formula; symmetry; case; measured; theory; remark; result
Co2AlSi; Fm-3m, cubic; (110) biaxial strain, ε = +0.8%; -; r²SCAN; -; "density 6.578 g/cm³; mean distance to the nearest neighbour 2.408 Å; shortest distance from Co to its first shell of neighbours 2.407 Å; longest distance from Co to its first shell of neighbours 2.433 Å; strain normal to the (110) plane -0.543 %"
HfTi4Se10; P-3m1; on the lattice of HfZr4Se10; -; r²SCAN+rVV10; -; lowest optical phonon at the zone centre (negative if imaginary) 10.25 cm⁻¹
ordered In0.75Ga0.25As; P-4m2, tetragonal; -; -; LDA; -; energy of formation -0.22 eV per atom
Sc5InN6; P2/m; -; -; HSE06; -; calculated band gap 1.57 eV
Mg3ZrAg4; P4/mmm, tetragonal; -; -; r²SCAN; -; calculated band gap 0.00 eV
ordered Cd0.75Mg0.25S0.75Te0.25; P3m1, trigonal; -; -; PET-OMAD-S (machine-learned potential); -; lowest optical phonon at the zone centre (negative if imaginary) 26.82 cm⁻¹
GaBiO4; Cmmm, orthorhombic; -; -; BEEF-vdW; -; volume 12.4 Å³ per atom
Zr2CS; R3m; -; -; PET-OMat-S (machine-learned potential); -; energy of formation -1.39 eV per atom
Sb3AlNAs3; Cm, monoclinic; at the lattice parameters of In3AlNAs3; -; HSEsol; -; density of states within about 0.2 eV of the Fermi level 0.277 states/eV per atom
orthorhombic AgCNS; -; (001) biaxial strain, ε = -3%; -; r²SCAN; -; static permittivity 7.6
CoAsS; Pmn21; +3.6% shear strain between [010] and [001]; -; CHGNet 0.3.0 (machine-learned potential); -; lowest optical phonon at the zone centre (negative if imaginary) 77.79 cm⁻¹
YPdSi2; R-3m; -; -; rSCAN; -; "density of states within about 0.2 eV of the Fermi level 0.330 states/eV per atom; mean Fermi velocity 6.542 10⁵ m/s"
IrGe; P2_13, cubic; -; IrGe (Pnma): formation enthalpy = -66.2 kJ/mol (by direct synthesis calorimetry); r²SCAN; -; energy of formation -0.13 eV per atom
BaIrRhB2; I-4m2, tetragonal; -; -; PET-OMat-S (machine-learned potential); -; volume 18.1 Å³ per atom
LaMo2Ga2C; P4/mmm, tetragonal; at the lattice parameters of LaMo2Si2C; -; r²SCAN+SOC; -; calculated band gap 0.00 eV
BeMgGeTe4; I-4; -; -; r²SCAN0; -; volume 30.1 Å³ per atom
ordered In0.2Ga0.8Sb0.4P0.6; Cm, monoclinic; -; -; HSE06; -; volume 24.5 Å³ per atom
ordered In0.2Al0.8As0.8Sb0.2; I-4m2, tetragonal; -; -; PET-MAD-S 1.6 (machine-learned potential); -; energy of formation -0.47 eV per atom
Nb5Ga; P2/m; -0.75% uniaxial strain along [100]; -; LDA; -; density of states within about 0.2 eV of the Fermi level 0.889 states/eV per atom
VPtGe; P2_1/m, monoclinic; -; -; r²SCAN+SOC; -; density of states within about 0.2 eV of the Fermi level 0.493 states/eV per atom
NiCuAl2; P4/mmm, tetragonal; -; -; EAM (force field); -; "elastic constant C11 121.2 GPa; elastic constant C12 8.50 GPa; elastic constant C13 66.52 GPa; elastic constant C33 47.52 GPa; elastic constant C44 55.83 GPa"
La2Bi2O4SeS; Pm, monoclinic; -; -; HSE06; -; "density 7.003 g/cm³; mean distance to the nearest neighbour 2.435 Å; lattice constant a 6.726 Å; lattice constant b 4.087 Å; lattice constant c 7.813 Å; β of the conventional cell 105.9 °"
Ca4OS3; Pmn2_1, orthorhombic; applied [100]–[010] shear of +2.4%; -; PBE0; without LO-TO splitting; top optical phonon 379 cm⁻¹
chalcopyrite-type CuPN2; -; uniaxial strain ε = -2.4% along [001]; -; r²SCAN+D4; -; calculated smallest direct gap 2.347 eV